DFT results

crystal; symmetry; case; theory; remark; result; experiment
IrPtSi; P4/nmm; -; rSCAN; -; N(E) within ~0.4 eV of E_F 0.442 states/eV per atom; -
Y6C2NTe3; C2/m; (010) face, film 16.9 angstroms in thickness; r2SCAN+SOC; -; N(E) within ~0.2 eV of E_F 0.356 states/eV per atom; -
Pb3SnTeSSe2; C2/m; -; LDA; doubtful: it includes the strain energy of another functional's geometry; mixing enthalpy with respect to R-3m Pb3SnS2Se2 and R-3m Pb3SnTe2Se2 24.78 meV/atom; -
orthorhombic KMnF3; Pnma; -; B3PW91; not the ground state; "calculated widest band gap in the vicinity of the Fermi level 4.100 eV; calculated energy separation between the highest filled and lowest empty states 4.100 eV; maximum site-projected spin moment 4.641 μ_B"; ordered moment = 4.8 μB (for Mn, give or take 0.2, at 10 K, by neutron diffraction, on a powder)